First-principles data

Si3P4 [P63/m]; PBE; volume 21.9 Å³/atom
ordered Hf0.125Ti0.875Si0.875Ge0.125 [Pm], +3% biaxial strain in the (001) plane; r2SCAN; density of states within about 0.4 eV of the Fermi level 0.403 states/eV per atom; energy relative to the unstrained cell 25.11 meV/atom; mean in-plane stress, positive in tension 8.402 GPa
ordered Hf0.25Zr0.75O2 [P-42m]; PBE; energy relative to the Amm2 order 0.078 meV/atom
BaAl2ZrO6 [P4/mmm]; MACE-MPA-0 (machine-learned potential); volume 10.9 Å³/atom
Li2BiNbO6 [R3], -0.5% biaxial strain in the (0001) plane; MACE-MPA-0 (machine-learned potential); volume 11.6 Å³/atom
Rb2AgMnF6 [Fm-3m], +1.6% uniaxial strain along [111], other dimensions held; PBEsol; net moment 0.40 μB/atom
C11b WSi2, -0.75% uniaxial strain along [100]; PBEsol; density of states within about 0.2 eV of the Fermi level 0.091 states/eV per atom
alpha-CdSO4 [Pmn21], +3% biaxial strain in the (001) plane; PBE (remark: without LO-TO splitting); top optical phonon 1076 cm-1
BeSeO4 [I-4]; r2SCAN; volume 12.9 Å³/atom
NaMnAs [P4/nmm], +4.5% shear strain between [110] and [001]; PBEsol; net moment 0.00 μB/atom
Ti3Al [P63/mmc], +1% uniaxial strain along [0001], other dimensions held; r2SCAN; mean distance to the nearest neighbour 2.822 Å; shortest distance from Ti to its first shell of neighbours 2.814 Å; longest distance from Ti to its first shell of neighbours 2.939 Å
ordered Sc1.5Al1.5YN4 [Cm], -2.4% biaxial strain in the (010) plane, other dimensions held; PBE; calculated smallest direct gap 1.063 eV
ordered Ba0.5Ca0.5MnO3 [P4/mmm]; WC (remark: not the ground state); net moment 0.60 μB/atom
CuCrO2 [R-3m]; PBE; energy of formation -1.42 eV/atom; vs lab value: formation enthalpy = -670.8 kJ/mol (delafossite 3R, powder, 298 K, third-law analysis of literature emf data with measured heat capacity)
Sc2GaAlO6 [R3]; PBE (remark: doubtful: it includes the strain energy of another functional's geometry); energy of formation -2.91 eV/atom
WSSe [P-3m1]; PBE0@PBE; calculated smallest direct gap 2.918 eV; vs lab value: WSSe (alloy, P63/mmc): optical gap = 1.77 eV (1 layer, micro-photoluminescence peak)
Hg2Mn3O8 [C2/m]; PBE; net moment 0.69 μB/atom
SiSn [R-3m]; PET-MAD-S 1.6 (machine-learned potential); volume 27.3 Å³/atom
Mo2SSe3 [P3m1], -1% biaxial strain in the (0001) plane; GFN1-xTB (tight binding) (remark: doubtful: it relaxed to a cell whose proportions differ from the given one's by over 8%); volume 19.3 Å³/atom
Sr2ZrSnO6 [I4/m]; TPSS (remark: doubtful: it includes the strain energy of another functional's geometry); energy relative to the Amm2 structure -41.83 meV/atom
Ni3Cd3Se4 [Pm], on the lattice of Ni3Cd3Te4; r2SCAN; density of states within about 0.2 eV of the Fermi level 0.587 states/eV per atom
CuInNF [R3m]; PBE+D3; density of states within about 0.2 eV of the Fermi level 0.228 states/eV per atom; mean Fermi velocity 1.920 10⁵ m/s
LaTiTaO6 [Pna21], -2.25% biaxial strain in the (001) plane; PBE; mean electron mass 1.92 m_e
CaCu2Si2 [I4/mmm], at 4 GPa; PBEsol; volume 15.3 Å³/atom; vs lab value: CaCu2Si2 (I4/mmm) at ambient pressure: volume = 16.32 Å³/atom (diffraction)